Calculated properties

Cl2Pb (#225), uniaxial strain ε = -1.5% along [110] by PBEsol -> ΔE vs. the undeformed cell 0.537 meV/atom, uniaxial stress σ (positive in tension) -0.410 GPa
HfTaSe4 (P2/m) by LAK (remark: doubtful: it includes the strain energy of another functional's geometry) -> E_form -1.07 eV atom⁻¹
Co4NbTi (#166), applied [1-100]–[0001] shear of +1.5% by r2SCAN -> density of states within about 0.4 eV of the Fermi energy 1.328 states/eV per atom, ΔE vs. the undeformed cell 0.952 meV/atom, τ_shear 1.659 GPa
AgBiLi2 (#221) by PET-OMAD-S (machine-learned potential) -> volume per atom 18.5 Å³ per atom; vs measured: AgBiLi2 (F-43m): volume = 19.10 Å³/atom (diffraction)
anti-CdCl2-type Cs2O by mBJ -> calculated band gap E_g 2.84 eV; vs measured: band gap = 2.0 eV (n-type)
AlCu2InO4 (#164), +2% (10-10) biaxial strain by r2SCAN+D3(BJ) (remark: without LO-TO splitting) -> highest Γ-point phonon frequency 731 cm⁻¹
V (#229) by LDA -> volume per atom 12.7 Å³ per atom; vs measured: volume = 13.88 Å³/atom (diffraction)
NaCl-type SSc, -0.75% (110) biaxial strain by PBEsol -> volume per atom 17.0 Å³ per atom; vs measured: unstrained SSc (Fm-3m): volume = 17.23 Å³/atom (diffraction)
beta-HGaO2 (Pmn21) by r2SCAN -> longest Ga–neighbour distance in the first coordination sphere 2.128 Å
Cu4O3 (I41/amd), -4.5% biaxial strain in the (001) plane, other dimensions held by WC -> net magnetic moment μ 0.09 Bohr magnetons per atom
Au2Ca3HgSr3Zn (#38), -2.4% (001) biaxial strain by LDA (remark: doubtful) -> density of states within about 0.2 eV of the Fermi energy 0.566 states/eV per atom
rutile TiO2 (P42/mnm) by r2SCAN (remark: doubtful: it includes the strain energy of another functional's geometry) -> total-energy difference E − E_P3121 -140.3 meV/atom
gamma''-NbNi3 (I4/mmm) by PBE -> volume per atom 12.4 Å³ per atom; vs measured: volume = 12.14 Å³/atom (diffraction)
MoP (#194), under biaxial strain of +3% in the (0001) plane, other dimensions fixed by SevenNet-l3i5 (machine-learned potential) -> min. optical phonon freq. at Γ (imag. as negative) 56.51 cm⁻¹
ordered WSe1.5Te0.5 (#156), P3m1 ordering, 6% unlike pairs by HSE06@PBE -> calculated band gap E_g 1.14 eV
AlP (#194) by PBEsol -> volume per atom 19.5 Å³ per atom
O2Si (#9) by WC (remark: doubtful: it includes the strain energy of another functional's geometry) -> E_form -2.77 eV atom⁻¹; vs measured: formation enthalpy = -907.4 kJ/mol (298.15 K, assessed thermochemical data)
CN3Nb3Ta (#25) by PBEsol -> density of states within about 0.2 eV of the Fermi energy 0.372 states/eV per atom
ordered AlAs0.5P0.5 (#156) by PBE+D3 -> calculated minimum direct band gap 1.912 eV
CHfTi (#160), +0.5% (0001) biaxial strain by MACE-MPA-0 (machine-learned potential) -> ΔE vs. the undeformed cell 0.777 meV/atom, mean biaxial stress (tension positive) 1.680 GPa
AsIS (#62), -2% (001) biaxial strain by r2SCAN+D3(BJ) -> ΔE vs. the undeformed cell 3.866 meV/atom, mean biaxial stress (tension positive) -1.134 GPa
GeNiPtSi (#11) by LDA -> density of states within about 0.2 eV of the Fermi energy 0.373 states/eV per atom
Al2In4N5P (#156), in the unit cell of Ga4Al2N5P by r2SCAN -> avg. NN distance r_NN 1.930 Å, mean distance between the In site and its first-shell neighbors 2.016 Å
SnPbSSe, sheet by LDA -> conduction-band effective mass 0.16 m_e
TiTaO4 (P-421m), -2.25% biaxial strain in the (001) plane by r2SCAN -> length of lattice vector a 4.605 Å, c lattice constant 6.278 Å, ρ 7.306 g cm⁻³, avg. NN distance r_NN 1.953 Å, shortest Ti–X distance (X in the first shell) 1.944 Å, longest Ti–neighbour distance in the first coordination sphere 2.109 Å
L12 InLa3 by PBEsol (remark: doubtful) -> mean Fermi velocity ⟨v_F⟩ 3.025 10⁵ m/s
ordered Ga0.5Al0.5Sb (#160) by vdW-DF-C09 -> elastic tensor component C33 102.9 GPa, elastic tensor component C44 25.81 GPa, polycrystalline Poisson's ratio ν (Hill average) 0.265, hardness (Vickers, empirical estimate) 4.429 GPa, isotropic aggregate V_P 4.376 km/s, S-wave velocity of the polycrystalline material 2.474 km/s; vs measured: Ga0.5Al0.5Sb (alloy, F-43m): Knoop hardness = 335 kgf/mm², or 3.29 GPa (polycrystal)
C3NbTaTi (#107), -1.6% (001) biaxial strain by PBEsol -> volume per atom 10.4 Å³ per atom
CSiO4 (F-43m) by PBE+rVV10L (remark: doubtful) -> directionally averaged hole effective mass (harmonic mean) 1.454 m_e
S3SeTiW (#156), pressure: 3 GPa by GFN1-xTB (tight binding) -> calculated band gap E_g 0.00 eV
ordered AlSe0.75S0.25 (#156), +2.4% (0001) biaxial strain by PBE+rVV10L -> calculated band gap E_g 0.99 eV
cubic perovskite PbSnO3 (Pm-3m) by r2SCAN -> volume per atom 13.6 Å³ per atom; vs measured: PbSnO3 (Fd-3m): volume = 15.39 Å³/atom (diffraction)